[DFT-r2SCAN] NiCO3 [R-3c]: volume = 8.9 Å³ per atom [experiment: volume = 9.05 Å³/atom (diffraction)]
[PET-OMat-S (machine-learned potential)] α-LiAlO2 [R-3m], +1% [0001] uniaxial strain: volume = 8.3 Å³ per atom [experiment: unstrained LiAlO2 (P41212): volume = 10.43 Å³/atom (345 K, diffraction)]
[DFT-r2SCAN] LiCo2GaO4 [C2/m]: volume = 9.7 Å³ per atom
[PET-OMat-S (machine-learned potential)] K2MnCoF6 [P4/mmm] (remark: not the ground state): volume = 14.8 Å³ per atom
[MACE-MPA-0 (machine-learned potential)] PbSn4SeTe4 [I4/mmm], +2% equibiaxial strain in (001): volume = 33.4 Å³ per atom
[EAM (force field)] AgPb3 [I4/mmm]: volume = 26.8 Å³ per atom
[PET-OMat-S (machine-learned potential)] Ca6BiSiN2 [Fm-3m]: volume = 23.0 Å³ per atom
[EAM (force field)] B2 NiAl [Pm-3m]: volume = 13.3 Å³ per atom [experiment: volume = 11.96 Å³/atom (diffraction)]
[rev-vdW-DF2] Li2AuSn [F-43m], -2.4% biaxial strain in the (111) plane: volume = 17.0 Å³ per atom [experiment: unstrained Li2AuSn (F-43m): volume = 16.68 Å³/atom (diffraction)]
[PET-MAD-S 1.6 (machine-learned potential)] MgZnO2 [Cm], -2% [100] uniaxial strain: volume = 11.7 Å³ per atom
[DFT-PBEsol] RuCoNi2Si8 [Cm], +3% [100] uniaxial strain: volume = 13.4 Å³ per atom
[SevenNet-l3i5 (machine-learned potential)] Zn2GaAl3O8 [Cm], -1% [001] uniaxial strain: volume = 10.3 Å³ per atom
[DFT-PBE] ScInAlN3 [P3m1]: volume = 11.1 Å³ per atom
[DFT-PBE] InGaAlSb3 [P3m1], +2.4% [11-20] uniaxial strain: volume = 33.0 Å³ per atom
[DFT-PBEsol] Si2GeO6 [C222], +1.5% equibiaxial strain in (100): volume = 15.1 Å³ per atom
[DFT (LDA)] Pb2ZnN2 [I4/mmm], at 2.5 gigapascals: volume = 16.7 Å³ per atom
[DFT-PBEsol] orthorhombic NiGe: volume = 13.1 Å³ per atom [experiment: volume = 13.40 Å³/atom (diffraction)]
[PBE+U] Cs4CdCo3F12 [C2]: volume = 17.9 Å³ per atom
[MACE-MPA-0 (machine-learned potential)] SnGe2S3 [P4/mmm]: volume = 21.9 Å³ per atom
[DFT-r2SCAN] In3Ga2AlSb6 [Cm]: volume = 32.1 Å³ per atom
[PET-MAD-S 1.6 (machine-learned potential)] GaBNAs [R3m]: volume = 12.7 Å³ per atom
[AM05] delta-VN: volume = 8.5 Å³ per atom [experiment: volume = 8.82 Å³/atom (293 K, diffraction)]
[SevenNet-0 (machine-learned potential)] AlSb [F-43m], -1.5% equibiaxial strain in (001): volume = 29.8 Å³ per atom [experiment: unstrained AlSb (F-43m): volume = 28.86 Å³/atom (diffraction)]
[DFT-PBE] NiSnTa2O8 [C2/m]: volume = 14.1 Å³ per atom